Simulation summary

WSSe in P3m1; rev-vdW-DF2; length of lattice vector a: 3.234 angstrom; cell length c: 25.49 angstrom; crystallographic density D_x: 8.482 g/cc; mean NN distance: 2.472 angstrom
rock salt ZnS in Fm-3m; PET-OMAD-S (machine-learned potential); Voigt–Reuss–Hill shear modulus: 48.95 GPa; polycrystalline Young's modulus (Hill): 123.9 GPa; elastic modulus C11: 151.1 GPa; elastic modulus C12: 56.36 GPa; elastic modulus C44: 50.03 GPa; polycrystalline Poisson's ratio ν (Hill average): 0.265; vs experiment: ZnS (phase not stated): Young's modulus 74.5 GPa (CVD), Poisson's ratio 0.29; ZnS (β, F-43m): shear modulus 31.2 GPa
NbTiSe2Te2 in P3m1; r²SCAN+rVV10 (remark: doubtful: it includes the strain energy of another functional's geometry); heat of formation: -0.85 eV atom⁻¹
trigonal InGaAlP3 in P3m1, biaxially strained by +2% in the (0001) plane; DFT-PBEsol; V/N: 22.6 A^3/atom
trigonal HfSnVTe6 in P3m1; PBE+D3(BJ); D(E) averaged from about 0.2 eV below to about 0.2 eV above E_F: 0.589 states/eV per atom; spin polarisation near the Fermi level: 42.93 %; maximum site-projected spin moment: 1.514 Bohr magnetons
rhombohedral Ag2Li2Ta3NbO12 in R3, keeping the Na2Li2Ta3NbO12 lattice; DFT-PBEsol; mean NN distance: 1.986 angstrom; mean distance d_avg of the 6 nearest atoms from the Ag site: 2.507 angstrom
rhombohedral Fe5Co3Pt2 in R-3m; EAM (force field); Voigt–Reuss–Hill shear modulus: 78.06 GPa; polycrystalline Young's modulus (Hill): 210.1 GPa; elastic modulus C11: 370.7 GPa; elastic modulus C12: 172.3 GPa; elastic modulus C13: 139.9 GPa; elastic modulus C33: 397.6 GPa
hexagonal Al5C3N in P6_3/mmc, uniaxial strain ∥ [0001]: -2%; DFT-PBEsol; static ε_r: 17.2
SiGe in Imm2, -1.5% biaxial strain in the (001) plane; DFT-PBE; V/N: 22.9 A^3/atom
rock salt LiI, pressurized to 3 GPa; r²SCAN+SOC; V/N: 24.4 A^3/atom; vs experiment: LiI (Fm-3m) at ambient pressure: volume 27.00 Å³/atom (diffraction)
2H-WSe2 in P6_3/mmc, biaxially strained by -1% in the (0001) plane; SevenNet-l3i5+D3(BJ) (machine-learned potential); E_strained − E_unstrained: 2.746 meV atom⁻¹; direction-averaged in-plane stress σ_ip (positive for tension): -2.232 GPa
trigonal HfZrTiN3 in P3m1, biaxially strained by +2.4% in the (0001) plane; LAK; computed band gap E_g: 0.00 eV